At the PBEsol level, SbNbO₄ in I4̄m2, no. 119 shows a cell volume per atom of 14.8 Å3/atom. Measurements on SbNbO4 (Pna21) find a volume of 13.47 Å³/atom (diffraction). According to LDA, ZrMo₂N₃ in P6₃22, no. 182 (+1.2% biaxial strain in the (11-20) plane) has a cell volume per atom of 10.5 Å3/atom. According to PET-OMat-S (machine-learned potential), NiAs-type VP in P6₃/mmc, no. 194 has a cell volume per atom of 13.3 Å3/atom. Experiment gives VP (P63/mmc) a volume of 13.62 Å³/atom (diffraction). At the rigid-ion Morse (force field) level, fluorite-type SiO₂ in Fm3̄m, no. 225 shows a cell volume per atom of 8.2 Å3/atom. Experiment gives SiO2 (P3221) a volume of 13.03 Å³/atom (diffraction). At the r2SCAN level, ordered Ba₀.₅Sr₀.₅TiO₃ in Pmm2, no. 25 (+0.8% uniaxial strain along [001]) shows a cell volume per atom of 12.5 Å3/atom. According to LDA, NaLaZr₂O₆ in P4/mmm, no. 123 (at 6 GPa) has a cell volume per atom of 13.0 Å3/atom. According to rev-vdW-DF2, Sn₃MoSe₈ in Pmm2, no. 25 has a cell volume per atom of 24.3 Å3/atom. At the PBEsol+D3(BJ) level, fluorite CaF₂ (at 2.5 GPa) shows a cell volume per atom of 12.7 Å3/atom. In experiments on CaF2 (Fm-3m) at ambient pressure, the volume is 13.59 Å³/atom (298 K, diffraction). According to PET-OMat-S (machine-learned potential), YCo₄B in P6/mmm, no. 191 has a cell volume per atom of 12.3 Å3/atom. Measurements on it find a volume of 12.54 Å³/atom (diffraction). At the MACE-MPA-0 (machine-learned potential) level, Al2AsSb in F-43m (-0.5% biaxial strain in the (001) plane) shows a cell volume per atom of 26.3 Å3/atom. According to GFN1-xTB (tight binding), CoNiSi₄ in R3̄m, no. 166 (+2% biaxial strain in the (10-10) plane) has a cell volume per atom of 14.5 Å3/atom. According to PBE+D3(BJ), W2S3Se in Cm (at 4 GPa) has a cell volume per atom of 17.0 Å3/atom.